Calculated properties

## trigonal InAlPAs (P3m1)
DFT (r2SCAN) results
volume: 24 Å³ per atom

## tetragonal CdZnTe2 (P-4m2)
DFT-PBEsol results
volume: 31 Å³ per atom

## monoclinic Cd2SeTe (Cm), biaxially strained by +1% in the (001) plane
bond-order (force field) results
volume: 31 Å³ per atom

## orthorhombic SrHfO3 (Imma)
WC results
volume: 14 Å³ per atom

## trigonal InGaAlSb3 (P3m1)
PET-OMAD-S (machine-learned potential) results
volume: 31 Å³ per atom

## tetragonal Pb2HfTiO6 (P4/mmm), under 2.5 GPa pressure
DFT-PBE results
volume: 13 Å³ per atom

## rhombohedral In4Ga3As7 (R3m), R3m-type order, 29% pairs of dissimilar atoms
PET-OMAD-S+D3(BJ) (machine-learned potential) results
volume: 25 Å³ per atom

## tetragonal LiSi2 (I4/mcm)
DFT-PBEsol results
volume: 14 Å³ per atom

## BiNbSe4 (P-6m2)
PBE+D3(BJ) results
volume: 24 Å³ per atom

## rhombohedral Li2NbSbO6 (R3)
SevenNet-0 (machine-learned potential) results
volume: 11 Å³ per atom

## trigonal NbMoN2 (P-3m1), uniaxial [0001] strain of -1%
PET-OMat-S (machine-learned potential) results
volume: 11 Å³ per atom

## hexagonal GeSiO4 (P63mc), under 10 GPa pressure
PET-OMAD-S (machine-learned potential) results
volume: 18 Å³ per atom

## hexagonal ZrN (P63/mmc)
DFT (r2SCAN) results
volume: 12 Å³ per atom
expt.: ZrN (Fm-3m): volume = 11.99 Å³/atom (diffraction)

## Mn2CoPtNi12 (I4/mmm)
DFT-PBEsol results
volume: 11 Å³ per atom

## tetragonal CoNiSb2 (P4mm)
DFT-PBE results
volume: 17 Å³ per atom

## AuCu2I3 (P3m1), -1.2% uniaxial strain along [11-20]
DFT-PBEsol results
volume: 29 Å³ per atom

## monoclinic Hf2CN (Cm)
DFT-PBE results
volume: 12 Å³ per atom

## orthorhombic FeAsI (Pmn21)
SevenNet-0 (machine-learned potential) results
volume: 19 Å³ per atom

## tetragonal Sn2HfZrO6 (P4/mmm)
DFT-PBE results
volume: 14 Å³ per atom

## orthorhombic WHfSi2O8 (Imm2)
DFT (r2SCAN) results
volume: 10 Å³ per atom

## trigonal GeSc4Te7 (P-3m1)
DFT (LDA) results
volume: 28 Å³ per atom

## hexagonal SbNbAs2Cl2 (P-6m2)
PBE+D3(BJ) results
volume: 21 Å³ per atom

## rhombohedral NaBiZr2O6 (R3), biaxially strained by +2% in the (10-10) plane
DFT (r2SCAN) results
volume: 14 Å³ per atom

## orthorhombic PdCo3Si8 (Cmmm)
DFT (LDA) results
volume: 13 Å³ per atom